DFT results

1. Cd5MgS5Se (P31m): DFT (PBEsol) B_0 59 GPa
2. Zn4Te3Se (P-43m): DFT (PBEsol) B_0 53 GPa
3. Co2RhRu (P4/mmm): PET-OMat-S (machine-learned potential) B_0 172 GPa
4. MoZrSi2 (Pmm2): DFT (LDA) B_0 165 GPa
5. Zr3S5Se (P3m1): PET-OMAD-S+D3(BJ) (machine-learned potential) B_0 48 GPa
6. beta-cobalt: DFT (PBEsol) B_0 244 GPa [measured: bulk modulus 182 GPa (300 K)]
7. Cu4MgS4Se (R3m): PET-OMat-S (machine-learned potential) B_0 72 GPa
8. SnTeO4 (Cmmm): DFT (PBEsol) B_0 172 GPa
9. Si4GeSn3 (P2): PET-MAD-S 1.6 (machine-learned potential) B_0 62 GPa
10. Cu2InAlO4 (R-3m): MACE-MPA-0 (machine-learned potential) B_0 130 GPa
11. fcc copper: PBE+SOC B_0 146 GPa [measured: bulk modulus 140 GPa (fcc)]
12. Al4NAs2Sb (Pmm2): PET-OMAD-S (machine-learned potential) B_0 79 GPa
13. Ni4GeSi3 (Pm): GFN1-xTB (tight binding) (remark: doubtful: it relaxed to a cell whose proportions differ from the given one's by over 8%) B_0 90 GPa
14. Ga6PAs5 (P3m1): PET-OMAD-S (machine-learned potential) B_0 66 GPa
15. LaNbO3 (Pm-3m): DFT (PBEsol) B_0 203 GPa
16. PbLi2NAs (P4/mmm): DFT (PBE) B_0 60 GPa